Simulation summary

C<sub>16</sub>H<sub>11</sub>ClO (P1), under biaxial strain of +1% in the (001) plane by r²SCAN+D3(BJ)-ATM => volume per atom 10.2 Å³/atom; vs experimental value: unstrained C16H11ClO (P1): volume = 10.22 Å³/atom (100 K, diffraction)
LuAl<sub>2</sub>GaN<sub>4</sub> (Cmmm) by SevenNet-l3i5 (machine-learned potential) => volume per atom 10.1 Å³/atom
CaIn<sub>2</sub>Sb (P4/mmm), pressure: 1.5 GPa by DFT (PBEsol) => volume per atom 25.0 Å³/atom
Mn<sub>2</sub>Co<sub>3</sub>Al (Cmmm) by DFT (PBEsol) => volume per atom 11.1 Å³/atom
C₁₂H₁₂Cl₄AuN₂ (P1̄), 0.5 GPa by rVV10 => volume per atom 11.4 Å³/atom
Au<sub>2</sub>SnBi (Cm) by PET-OMat-S (machine-learned potential) => volume per atom 25.1 Å³/atom
Ti2FeN (R-3m) by optB88-vdW => volume per atom 11.7 Å³/atom
Ti2Nb3Ru5 (P4/mmm) by hybrid DFT (HSE06) => volume per atom 15.0 Å³/atom
CaCu2ZrS4 (I222), at 3 GPa by DFT (r2SCAN) => volume per atom 19.5 Å³/atom
Hf<sub>2</sub>Sn<sub>2</sub>C<sub>3</sub>O (R-3m), pressure: 15 GPa by PET-OMAD-S (machine-learned potential) => volume per atom 12.0 Å³/atom
ordered Mg<sub>0.375</sub>Zn<sub>0.625</sub>S<sub>0.75</sub>Te<sub>0.25</sub> (P3m1) by r²SCAN+rVV10+SOC => volume per atom 22.7 Å³/atom
Ta<sub>6</sub>W<sub>5</sub>Nb (Immm) by HISS => volume per atom 16.9 Å³/atom
Zr2Ta3Cr (R-3m), +2.4% uniaxial strain along [1-100] by PET-OMAD-S (machine-learned potential) => volume per atom 18.5 Å³/atom
BaSr3Au4Sn4 (C2/m) by DFT (PBEsol) => volume per atom 27.4 Å³/atom
AgPtCuAl<sub>5</sub> (P4mm) by DFT (r2SCAN) => volume per atom 15.0 Å³/atom
Ag<sub>2</sub>Zn<sub>3</sub>Tl<sub>3</sub> (R32) by r²SCAN+SOC => volume per atom 20.6 Å³/atom